Computed values

crystal; symmetry; system; experiment; theory; remark; net magnetization [μ_B/atom]
MnGe (manganese monogermanide); #191; -; "MnGe (B20, P213): saturation moment per atom = 0.95 μB (in a saturating field, 5 K, approximate; field-induced technical saturation above about 13 T, helimagnet, magnetization curves)"; optB86b-vdW; -; 1.0
CoPd3PtNi4; Fmm2; -; -; HSE06; -; 0.8
EuHg3; #194; -; -; r2SCAN+SOC; not the ground state; 1.8
RuPdPtO6; #149; -; -; rVV10; -; 0.2
Zr5VRu4; #123; (110) slab, 6.8 Å film; -; PBEsol; doubtful; 0.1
KCoCl3; -; slab cut parallel to the (10-10) plane, about 12 Å thick (on the ordered crystal's own axes); -; PBEsol; -; 0.6
MnFe3PtPd; Pmm2; (110) surface, 4.3 Å film; -; HSE06; -; 2.5
MoSn4S10; #12; -; -; r2SCAN; -; 0.1
MnNi2; -; slab cut parallel to the (001) plane, about 11 Å thick ({100} on the underlying cubic axes), with Co for the outermost Mn; -; HSE06; -; 1.4
TiAlBr6; #148; -; -; PBEsol; -; 0.1
Fe4IrAl5; #123; (110) slab, 8.2 Å film; -; r2SCAN; -; 1.0
NdCuSi; #194; -; -; r2SCAN; -; 1.0
Cs2UBr6; Fm-3m; -; -; HSE06; -; 0.2
Co3Ni; #166; -; -; r2SCAN+rVV10; -; 1.6
MnAsSeS3; #2; -; -; r2SCAN+rVV10; -; 0.4
FeNi4; #87; -; Fe0.2Ni0.8 (alloy, Fm-3m): saturation moment per atom = 1.06 μB (magnetization below 5 K); AM05; -; 1.0
FePd2Cu; -; slab cut parallel to the (100) plane, about 8 Å thick ({110} on the underlying tetragonal axes), with Zn for the outermost Cu; -; HSE06; doubtful: the cells may be in different spin or electronic states, so their differences needn't come from the stated change; 1.0
U2Rh2In; P4/mbm; (100) surface, 11.3 Å film; -; r2SCAN; -; 0.9
CsInVCl6; #149; (11-20) slab, 13.0 Å film; -; PBEsol; not the ground state; 0.3
Fe2Pt2PdMn3; #12; -; -; HSE06; -; 2.5
UCuSb2; P4/nmm; (100) surface, 8.6 Å film; -; LDA; -; 0.6
MnSn; #191; (10-11) slab, 4.2 Å film; -; HSE06; -; 2.0
LaUAs2; P4/mmm; (110) surface, 8.8 Å film; -; HSE06; -; 0.7
Co8Au; #139; (001) slab, 3.5 Å film; -; PBEsol; -; 1.6
Cr2Pd2C; #166; (10-11) slab, 4.8 Å film; -; HSEsol; -; 1.3
Cs2Ag2CrTe4; #12; -; -; r2SCAN; -; 0.3
PdNi3; R-3m; (11-20) surface, 3.9 Å film; -; r2SCAN; -; 0.7
MgFe3O5; #63; -; -; PBEsol; not the ground state; 1.1
CoAuIn; #74; -; -; vdW-DF-cx; -; 0.3
TiCrN; #129; (100) slab, 5.9 Å film; -; r2SCAN; doubtful; 0.3
Cs2InCrI3Cl3; Fmm2; -; -; HSE06; -; 0.3
Ti4Fe2As3; Amm2; -; -; v2-sregTM; -; 0.4